DFT results

formula  space group  case  functional  remark  result  expt.
monoclinic Ta5TiC6  C2/m  -  SevenNet-0 (machine-learned potential)  -  volume 11.1 A^3/atom  -
monoclinic Ag2CoSnO4  C2/m  no spin  DFT (PBE)  -  average DOS within approximately ±0.4 eV of the Fermi level 0.287 states/eV per atom; energy difference ΔE relative to the calculation started from ferromagnetic (FM) order 52.51 meV per Co atom  -
NbAs  I41md  -2.4% biaxial strain in the (001) plane  DFT (PBEsol)  -  a-axis lattice constant 3.358 angstrom; lattice constant c 11.91 angstrom; D_calc 8.296 g cm⁻³; avg. NN distance r_NN 2.579 angstrom; shortest Nb–neighbor distance in the first coordination shell 2.579 angstrom; longest Nb bond length in the first coordination shell 2.591 angstrom  unstrained NbAs (tetragonal, I41md): a = 3.454, c = 11.684 Å (powder, 300 K, synchrotron XRD), density 7.93 g/cm³
tellurium(IV) oxide (TeO2)  -  isolated sheet  DFT (PBE)  doubtful  hole eff. mass (directional harmonic avg.) 0.629 m_e  -
zirconium triselenide (ZrSe3)  -  isolated sheet, +1.6% biaxial strain in its plane  r2SCAN meta-GGA  -  theoretical minimum direct energy gap 1.118 eV  -
monoclinic InScO3  C2/m  -  DFT (PBE)  -  hole eff. mass (directional harmonic avg.) 2.632 m_e  -
inverse spinel magnesium gallium oxide  Imma  +2.25% uniaxial strain along [001]  DFT (PBEsol)  -  volume 10.2 A^3/atom  -
trigonal Li2F  P-3m1  -  DFT (PBE)  -  B_0 32 GPa  -
niobium metal (Nb)  -  -  r2SCAN meta-GGA  -  average DOS within approximately ±0.2 eV of the Fermi level 1.464 states/eV per atom; mean magnitude of the group velocity on the Fermi surface 5.790 10⁵ m/s; directionally averaged bare plasma frequency 9.261 eV; direction-averaged ρλ 3.970 10⁻¹⁶ Ω m²  plasma energy 7.91 eV (from infrared Drude fit, optical), product of resistivity and mean free path 3.7 10⁻¹⁶ Ω m² (the empirical constant of Goodman and Kuhn)
rhombohedral ordered Mg0.25Zn0.75O  R3m  -3% uniaxial strain along [1-100]  MACE-MPA-0+D3(BJ) (machine-learned potential)  -  strain energy per atom 3.678 meV atom⁻¹; uniaxial normal stress (compression negative) -2.996 GPa  -
rhombohedral Cd2PI  R3m  -  PBE+D3(BJ)  -  C44 1.12 GPa  -
LaOH  Fddd  -  r2SCAN+SOC  -  hole eff. mass (directional harmonic avg.) 1.195 m_e  -
RuIn3  P42/mnm  -  HSE06@PBE  -  theoretical band gap 0.63 eV  -
24R-SiC  R3m  +1.2% biaxial strain in the (0001) plane  MACE-MPA-0 (machine-learned potential)  -  volume 10.8 A^3/atom  unstrained SiC (24-layer polytype, R3m): volume 10.37 Å³/atom (diffraction)
orthorhombic CsGeI2Br  Pmmm  -  r2SCAN meta-GGA  -  lowest zone-center optical phonon frequency (negative if imaginary) -118.4 cm-1  -
rhombohedral CaPbF4  R-3m  -  DFT (PBE)  -  C13 56.77 GPa; C33 108.2 GPa; C44 33.04 GPa; ν_H 0.341; v_L (polycrystal) 4.338 km/s; aggregate shear-wave velocity V_S 2.133 km/s  -